First-principles data

stannite Cu2MnSnS4
functional: GGA-PBEsol
net magnetization: 0.6 μB/atom
observed: saturation moment per atom 0.5875 μB (in a saturating field, 1.4 K, vibrating-sample magnetometry)